We ran DFT (PBEsol) on ordered In0.5Al0.5As in P3m1 (using the InAlP2 cell parameters) (remark: without LO-TO splitting) and found that its highest-frequency Γ mode without LO–TO splitting is 400 cm-1.
When BeHgMgS3 in Imm2 is calculated with MACE-MPA-0 (machine-learned potential) (remark: without LO-TO splitting), the highest-frequency Γ mode without LO–TO splitting is 491 cm-1.
When Ge7PtSeTe7 in Cm is calculated with PET-OMat-S (machine-learned potential) (remark: without LO-TO splitting), the highest-frequency Γ mode without LO–TO splitting is 179 cm-1.
When Al2In4SbPAs4 in Cm is calculated with MACE-MPA-0 (machine-learned potential) (remark: without LO-TO splitting), the highest-frequency Γ mode without LO–TO splitting is 378 cm-1.
We ran DFT (PBEsol) on AlBGa4N6 in R3 (remark: without LO-TO splitting) and found that its highest-frequency Γ mode without LO–TO splitting is 784 cm-1.
We ran SevenNet-l3i5 (machine-learned potential) on CoIrSi in P4/nmm (remark: without LO-TO splitting) and found that its highest-frequency Γ mode without LO–TO splitting is 454 cm-1.
We ran rev-vdW-DF2 on H2IRb in Pmmn (remark: without LO-TO splitting) and found that its highest-frequency Γ mode without LO–TO splitting is 4268 cm-1.
We ran PET-OMat-S (machine-learned potential) on ordered Sr0.5Ca0.5CoIn4 in Pmm2 (remark: without LO-TO splitting) and found that its highest-frequency Γ mode without LO–TO splitting is 232 cm-1.
We ran SevenNet-l3i5 (machine-learned potential) on LuNi2 in Fd-3m (on the lattice of ScNi2) (remark: without LO-TO splitting) and found that its highest-frequency Γ mode without LO–TO splitting is 341 cm-1.
We ran DFT (PBEsol) on YRh2B2C in I4/mmm (at 20 GPa) (remark: without LO-TO splitting) and found that its highest-frequency Γ mode without LO–TO splitting is 1421 cm-1.
We ran DFT-LDA on BaFSe2Y in P4/mmm (remark: without LO-TO splitting) and found that its highest-frequency Γ mode without LO–TO splitting is 471 cm-1.
When Ag2AlBa in Cmcm is calculated with MACE-MPA-0 (machine-learned potential) (remark: without LO-TO splitting), the highest-frequency Γ mode without LO–TO splitting is 253 cm-1.
When AlNi2V in P4/mmm (+2% (001) biaxial strain, out-of-plane dimension fixed) is calculated with DFT (PBEsol) (remark: without LO-TO splitting), the highest-frequency Γ mode without LO–TO splitting is 306 cm-1.
We ran DFT (PBEsol) on ScAg2Zn in Fm-3m (remark: without LO-TO splitting) and found that its highest-frequency Γ mode without LO–TO splitting is 226 cm-1.
When Cu3NbTe4 in I-42m is calculated with DFT (PBEsol) (remark: without LO-TO splitting), the highest-frequency Γ mode without LO–TO splitting is 241 cm-1.
When CO2 in P4_2/mnm (at 2 GPa) is calculated with DFT-LDA (remark: without LO-TO splitting), the highest-frequency Γ mode without LO–TO splitting is 2443 cm-1. Measurements on CO2 (alpha-CO2 (cubic), Pa-3) find a highest zone-centre phonon of 2344 cm⁻¹ (film, 65 K, infrared transmission spectroscopy).
We ran SevenNet-0+D3(BJ) (machine-learned potential) on LiHg2TlTe4 in I-42m (remark: without LO-TO splitting) and found that its highest-frequency Γ mode without LO–TO splitting is 310 cm-1.
When CaCo2Pb2 in I4/mmm is calculated with hybrid DFT (HSE06) (remark: without LO-TO splitting), the highest-frequency Γ mode without LO–TO splitting is 233 cm-1.
When MnRh2TeO8 in P2/m is calculated with MACE-MPA-0 (machine-learned potential) (remark: doubtful; without LO-TO splitting), the highest-frequency Γ mode without LO–TO splitting is 568 cm-1.
When Rh2Si2U in P4/nmm is calculated with DFT (PBEsol) (remark: without LO-TO splitting), the highest-frequency Γ mode without LO–TO splitting is 434 cm-1.
When AgBa2O6W in C2/m is calculated with PET-OMat-S (machine-learned potential) (remark: without LO-TO splitting), the highest-frequency Γ mode without LO–TO splitting is 757 cm-1.
When KHg2Cl5 in Immm is calculated with PET-MAD-S 1.6 (machine-learned potential) (remark: without LO-TO splitting), the highest-frequency Γ mode without LO–TO splitting is 254 cm-1.
We ran PET-OMat-S (machine-learned potential) on HfMnIrRh in F-43m (remark: without LO-TO splitting) and found that its highest-frequency Γ mode without LO–TO splitting is 195 cm-1.
When SSeTi in I2_12_12_1 (uniaxial strain ε = +2% along [010]) is calculated with DFT (PBEsol) (remark: without LO-TO splitting), the highest-frequency Γ mode without LO–TO splitting is 420 cm-1.
We ran MACE-MPA-0 (machine-learned potential) on Co6GaMn5 in Cmmm (remark: without LO-TO splitting) and found that its highest-frequency Γ mode without LO–TO splitting is 272 cm-1.
We ran MACE-MPA-0 (machine-learned potential) on RuCo4Ni3 in Pmmm (remark: without LO-TO splitting) and found that its highest-frequency Γ mode without LO–TO splitting is 239 cm-1.
When Pd3Sb2Sn3 in R-3m is calculated with PET-OMAD-S (machine-learned potential) (remark: without LO-TO splitting), the highest-frequency Γ mode without LO–TO splitting is 216 cm-1.
We ran DFT (PBEsol) on CaIn2Sb in P4/mmm (remark: without LO-TO splitting) and found that its highest-frequency Γ mode without LO–TO splitting is 184 cm-1.
When Pd2RuSc4Zn in R-3m is calculated with PET-OMat-S (machine-learned potential) (remark: without LO-TO splitting), the highest-frequency Γ mode without LO–TO splitting is 244 cm-1.
When BaClS in C2/m is calculated with DFT-LDA (remark: without LO-TO splitting), the highest-frequency Γ mode without LO–TO splitting is 456 cm-1.
When Al2As5In4N in Pm is calculated with MACE-MPA-0 (machine-learned potential) (remark: without LO-TO splitting), the highest-frequency Γ mode without LO–TO splitting is 449 cm-1.
We ran hybrid DFT (HSE06) on RbScTe2 in P6_3/mmc (remark: without LO-TO splitting) and found that its highest-frequency Γ mode without LO–TO splitting is 252 cm-1.